First-principles data

With EAM (force field), we obtain for Pd3Ta (I4/mmm) (on the lattice of Pd3Cu) a bulk modulus K of 362 GPa.

With PBE, we obtain for defect chalcopyrite CdGa2Se4 (I-4) a bulk modulus K of 32 GPa. In the lab, CdGa2Se4 (I-4) shows a bulk modulus of 42 GPa (defect chalcopyrite, high-pressure X-ray diffraction).

Calculations on Cd5S5SeZn (No. 157) with r2SCAN yield a bulk modulus K of 61 GPa.

Calculations on FeMnNi2 (No. 65) with PET-OMat-S (machine-learned potential) yield a bulk modulus K of 96 GPa.

Calculations on HfO6PbSr2 (No. 123) with PBE yield a bulk modulus K of 136 GPa.

Calculations on AgMo (No. 65) with MACE-MPA-0 (machine-learned potential) yield a bulk modulus K of 183 GPa.

Calculations on AlBN2 (No. 156) with PET-OMAD-S (machine-learned potential) yield a bulk modulus K of 248 GPa.

With PBE, we obtain for AuGaO2 (No. 194) a bulk modulus K of 152 GPa.

Calculations on Ba2CsI2P (No. 187) with LDA yield a bulk modulus K of 26 GPa.

Calculations on CrHfCN (P4/mmm) with MACE-MPA-0 (machine-learned potential) yield a bulk modulus K of 242 GPa.

With PET-OMat-S (machine-learned potential), we obtain for HfSi4TiW2 (No. 6) a bulk modulus K of 179 GPa.

With PBEsol, we obtain for AlCl6Cs2In (No. 225) a bulk modulus K of 23 GPa.